Computed values

formula; symmetry; case; functional; remark; E_vac − E_VBM [eV]; observed
ZnTiO3; P-1; (110) surface, 11.7 Å film; optB86b-vdW; -; 6.29; -
ThSe₂Cl₂; C2/m; 2D sheet, 2 layers; rVV10; -; 5.92; -
LiCl; F-43m; (110) surface, 3.8 Å film; SCAN+rVV10; -; 8.15; -
Fr₃OI (101̄0); P6₃/mmc; 21.1 Å film; TM; -; 3.17; -
GaGe₂Sb (110); I4̄2d; 4.2 Å film; HSE; -; 4.92; -
hexagonal La₂O₂S (112̄0); P3̄m1; 6.0 Å film; r²SCAN; -; 4.13; -
TiVO4; P21/m; (001) surface, 17.9 Å film; HSE; -; 6.32; -
In4GaP3As2; Imm2; (100) surface, 4.1 Å film; HSE; -; 5.79; -
InGa3TeSe3; Cm; sheet, 1 layer; r2SCAN+D3(BJ); doubtful; 5.50; -
HfBa₂S₂Se₂ (100); I4/mmm; 7.4 Å film; r²SCAN; -; 4.33; -
InBa₂O₃Cl (100); P4/nmm; 10.5 Å film; GGA-PBEsol; -; 4.58; -
SnCu₂S₃ (100); Cmc2₁; 11.4 Å film; r²SCAN; -; 5.01; SnCu2S3 (Cc): ionisation energy = 5.18 eV (powder, photoemission yield spectroscopy)
ErSeO₃Cl (010); Pnma; 10.4 Å film; HSE; -; 8.19; -
Al₆P₅Sb (100); C2; 17.7 Å film; r²SCAN; -; 5.51; -
anti-PbCl2-type Rb₂Te (010); -; 11.0 Å film; HSE; -; 3.63; Rb2Te (phase not stated): ionisation energy = 3.7 eV (photoemission threshold)
ZnCd₂SSe₂ (110); Cmc2₁; 18.6 Å film; GAM; -; 5.37; -